Calculated properties

Formula & Symmetry & System & experimental value & Theory & Remark & Result \\
\hline
SrSi2-type barium disilicide & - & -2% (111) biaxial strain & BaSi2 (Pnma): smallest direct gap = 1.39 eV (film, 500 nm, 295 K, direct absorption edge from photocurrent spectrum) & mBJ & - & calculated minimum direct band gap 0.314 eV \\
ordered Mg$_{0.5}$Hg$_{0.5}$O & R-3m & pressurized to 8 GPa & - & evGW0@r²SCAN & - & calculated minimum direct band gap 3.620 eV \\
Cd$_{2}$Hg$_{2}$SnS$_{5}$ & Imm2 & - & - & PBEsol & - & calculated minimum direct band gap 0.486 eV \\
moganite (silica) & - & +3% (100) biaxial strain, out-of-plane dimension fixed & unstrained SiO2 (P42/mnm): optical gap = 8.75 eV (single crystal, 290 K, optical absorption threshold) & HSE12s & - & calculated minimum direct band gap 8.206 eV; strain-induced change in total energy 4.658 meV atom⁻¹; half-trace of the in-plane stress tensor (compression negative) 2.150 GPa \\
ordered In$_{0.8}$Ga$_{0.2}$P$_{0.8}$As$_{0.2}$ & I-4m2 & pressurized to 1 GPa & - & DSH & - & calculated minimum direct band gap 1.408 eV \\
KAgF2 & P63/mmc & - & - & vdW-DF-cx & - & calculated minimum direct band gap 2.139 eV \\
Zn$_{2}$CdTe$_{3}$ & P3m1 & pressurized to 1.5 GPa & - & r²SCANh & - & calculated minimum direct band gap 2.014 eV \\
Hg$_{7}$S$_{3}$SeTe$_{3}$ & R3m & in the unit cell of Cd$_{7}$S$_{3}$SeTe$_{3}$ & - & r²SCAN0+SOC & doubtful: the k-mesh, or the interpolation on it, may be too coarse & calculated minimum direct band gap 0.407 eV \\
rhombohedral barium titanate & - & - & BaTiO3 (tetragonal, P4mm): smallest direct gap = 3.13 eV (single crystal, 298 K, from k^2 extrapolation, optical absorption edge) & HSE06 & - & calculated minimum direct band gap 4.125 eV \\
ordered Cd$_{0.75}$Hg$_{0.25}$Se & I-42m & - & - & r²SCAN0 & - & calculated minimum direct band gap 1.945 eV \\
Cs2KNaOI2 & Immm & -2.4% biaxial strain in the (001) plane & - & B3LYP+SOC & - & calculated minimum direct band gap 3.240 eV \\
CaMgCd$_{2}$Se$_{4}$ & P2/m & - & - & AM05 & - & calculated minimum direct band gap 0.675 eV \\
Ba2Te2SeS & P1 & +2.4% biaxial strain in the (001) plane & - & MS0 & - & calculated minimum direct band gap 0.818 eV \\
Ca3AlGa2Si2NbO14 & C2 & - & - & r²SCAN & - & calculated minimum direct band gap 4.368 eV \\
ordered LiCaP$_{0.5}$As$_{0.5}$ & P-6m2 & - & - & CAM-B3LYP & - & calculated minimum direct band gap 5.064 eV \\
tellurium dioxide & C2 & +3% (100) biaxial strain, out-of-plane dimension fixed & unstrained TeO2 (alpha-TeO2 (paratellurite), P41212): smallest direct gap = 3.79 eV (powder, diffuse reflectance spectroscopy) & HISS & - & calculated minimum direct band gap 5.027 eV \\